First-principles data

Cd3SSeTe (P63mc), P substituting for S, 1 in 6; hybrid DFT (HSE06) (remark: doubtful); theoretical largest energy gap near the Fermi level 1.024 eV
K2NiF4-type Ba$_2$SnO$_4$, As atom occupying an O lattice site (next to 1 Sn), sublattice concentration 1/20; r2SCAN+D3(BJ); theoretical largest energy gap near the Fermi level 1.821 eV; theoretical E$_{LUMO}$ − E$_{HOMO}$ 0.000 eV
Cu4P3Se4 (P-1), S substituting for P (site 2 of 3), 1 in 12; DD-r2SCANH (remark: doubtful); theoretical largest energy gap near the Fermi level 1.066 eV
MgScInS4 (Imma), Cl substituting for S (next to 1 In, 1 Mg and 2 Sc), 1 in 16; BLYP; theoretical largest energy gap near the Fermi level 0.801 eV; theoretical E$_{LUMO}$ − E$_{HOMO}$ 0.000 eV
Ba$_2$Zr$_2$O$_5$ (P4/mmm, no. 123), Ca atom occupying a Ba lattice site (8-fold site), sublattice concentration 1/8; DFT (r2SCAN); theoretical largest energy gap near the Fermi level 2.197 eV
Hg$_2$Zn$_4$SeTe$_5$ (Cm, no. 8); hybrid DFT (HSE06); theoretical largest energy gap near the Fermi level 1.097 eV; theoretical E$_{LUMO}$ − E$_{HOMO}$ 1.097 eV
La$_2$Se$_3$ (P2$_1$/m, no. 11); vdW-DF-cx; theoretical largest energy gap near the Fermi level 0.818 eV; theoretical E$_{LUMO}$ − E$_{HOMO}$ 0.818 eV [experiment: La2Se3 (I-43d): band gap = 2.3 eV]
Mg4AlNbO8 (F-43m), neutral Al vacancy, 56-atom cell; RS-DDH; theoretical largest energy gap near the Fermi level 2.633 eV; theoretical E$_{LUMO}$ − E$_{HOMO}$ 1.975 eV; total spin moment per cell 3 μB; highest spin magnetic moment among all atomic sites 0.644 μB
MgAg2InF7 (Imma), Cd substituting for In, 1 in 4; hybrid DFT (HSE06); theoretical largest energy gap near the Fermi level 3.010 eV; theoretical E$_{LUMO}$ − E$_{HOMO}$ 0.073 eV; total spin moment per cell 1 μB; highest spin magnetic moment among all atomic sites 0.499 μB
Cu$_3$V$_2$O$_8$ (P$\bar{1}$, no. 2), Zr atom occupying a vanadium lattice site, sublattice concentration 1/4; DFT (r2SCAN) (remark: doubtful); theoretical largest energy gap near the Fermi level 0.638 eV [experiment: undoped Cu3V2O8 (P-1): band gap = 2.18 eV (powder, diffuse reflectance)]
kesterite Cu$_2$ZnSnS$_4$, Zr atom occupying a Cu lattice site (site 1 of 2), sublattice concentration 1/8; hybrid DFT (HSE06); theoretical largest energy gap near the Fermi level 0.789 eV; theoretical E$_{LUMO}$ − E$_{HOMO}$ 0.000 eV
YBiO$_3$ (R3c, no. 161), Si atom occupying a Bi lattice site, sublattice concentration 1/6; hybrid DFT (HSE06); theoretical largest energy gap near the Fermi level 2.618 eV; theoretical E$_{LUMO}$ − E$_{HOMO}$ 2.618 eV; total spin moment per cell 1 μB; highest spin magnetic moment among all atomic sites 0.290 μB [experiment: YBiO3 (defective fluorite-type cubic, Fm-3m): smallest direct gap = 3.6 eV (film, spectroscopic ellipsometry and optical transmission)]
SrSnO$_3$ (Imma, no. 74), W atom occupying a Sn lattice site, sublattice concentration 1/6; DFT (LDA) (remark: doubtful: the moment doesn't fit the electron count, so bands are partly filled on this k-mesh); theoretical largest energy gap near the Fermi level 2.385 eV; theoretical E$_{LUMO}$ − E$_{HOMO}$ 0.000 eV [experiment: SrSnO3 (Pnma): optical gap = 3.88 eV (298 K, direct allowed transition, undoped, UV-visible absorption)]
two-layer pseudowollastonite (CaSiO$_3$) (C2/c, no. 15); r2SCAN0; theoretical largest energy gap near the Fermi level 7.601 eV; theoretical E$_{LUMO}$ − E$_{HOMO}$ 7.601 eV
K$_5$PdO$_2$Br (P4/mmm, no. 123), neutral native K interstitial, supercell size: 36 atoms; DD-r2SCANH; theoretical largest energy gap near the Fermi level 1.230 eV; theoretical E$_{LUMO}$ − E$_{HOMO}$ 1.185 eV; total spin moment per cell 1 μB; highest spin magnetic moment among all atomic sites 0.020 μB
K$_2$CdGeO$_4$ (I$\bar{4}$, no. 82), Pb atom occupying a Ge lattice site, sublattice concentration 1/4; hybrid DFT (HSE06); theoretical largest energy gap near the Fermi level 3.238 eV; theoretical E$_{LUMO}$ − E$_{HOMO}$ 3.238 eV